compound	symmetry	case	theory	remark	result	expt.
Mg₃Cd₂ZnSe₆	Cm	substitutional P impurity at the Se site (site 5 of 6), 16.7% P-doped	LDA	doubtful	total spin magnetic moment of the cell 0.157 Bohr magnetons; largest atomic spin magnetic moment 0.090 Bohr magnetons	-
Cs₃Rb₃Au₂Ge₈	Pmm2	-	LDA	-	mixing enthalpy with respect to Pmmn Rb₃AuGe₄ and Pmmn Cs₃AuGe₄ 5.608 meV/atom	-
Li₂SrGeS₄	I4̄2m	-	r2SCAN	-	volume per atom 21.1 Å³ per atom	volume = 20.73 Å³/atom (293 K, diffraction)
zinc-blende GaP	F-43m	-	RPBE	-	volume per atom 21.8 Å³ per atom	volume = 20.24 Å³/atom (diffraction)
CoNiCu2Al6	P3m1	(11-20) surface, 4.0 Å film	PBEsol	-	near-Fermi-level density of states (DOS, window half-width ≈ 0.2 eV) 0.702 states/eV per atom	-
ordered Al₀.₈Ga₀.₂N	R3m	neutral Al vacancy (site 2 of 4), 40-atom host supercell	PBEsol	doubtful	total spin magnetic moment of the cell 1.048 Bohr magnetons	-
NaScO₂	R3̄m	substitutional Zn impurity at the Na site, +4.5% (0001) epitaxial strain, dopant fraction 1/7	PBE	doubtful: it includes the strain energy of another functional's geometry	energy of substitution 3.21 eV	-
In₄AlGaAs₆	C222	-	LDA	doubtful: it includes the strain energy of another functional's geometry	E_f -0.26 eV atom⁻¹	-